First-principles data

ScTiN$_2$ in P4/mmm, no. 123, at 10 gigapascals; r²SCAN; cell volume per atom: 10 Å³ per atom
Bi$_2$Sb$_4$SeTe$_8$ in Cm, no. 8; r2SCAN+rVV10 (remark: doubtful); average electron effective mass: 0.15 m0
In$_3$SbP$_2$ in I$\bar{4}$m2, no. 119, -1.5% (110) biaxial strain; PET-OMat-S (machine-learned potential); cell volume per atom: 29 Å³ per atom
MgPbO$_2$ in P4mm, no. 99; rev-vdW-DF2; reciprocal of the direction-averaged inverse hole effective mass: 1.364 m0
rock-salt TiN in Fm-3m; PBE; average DOS within approximately ±0.2 eV of the Fermi level: 0.421 states/eV per atom; ⟨v$_F$⟩: 7.090 10⁵ m/s; modulus of rigidity (Hill average): 183.6 GPa; polycrystalline Young's modulus (Hill): 451.6 GPa; C$_{11}$: 577.7 GPa; C$_{12}$: 129.4 GPa [lab value: shear modulus = 192 GPa (cubic), Young's modulus = 340 GPa, C11 = 625 GPa (cubic), C12 = 171 GPa (cubic)]
pyrite-type cobalt diselenide; SevenNet-0 (machine-learned potential); cell volume per atom: 17 Å³ per atom [lab value: volume = 16.76 Å³/atom (diffraction)]
Bi$_2$Te$_2$Se in R$\bar{3}$m, no. 166, -3% (0001) biaxial strain; PBE+D3(BJ); energy difference ΔE with respect to the unstrained lattice: 13.32 meV/atom; avg. in-plane stress (+ = tension): -2.306 GPa
Fe$_5$Co$_4$Pd in P4/mmm, no. 123, -0.5% (001) biaxial strain; PET-OMat-S (machine-learned potential); energy difference ΔE with respect to the unstrained lattice: 0.295 meV/atom; avg. in-plane stress (+ = tension): -0.793 GPa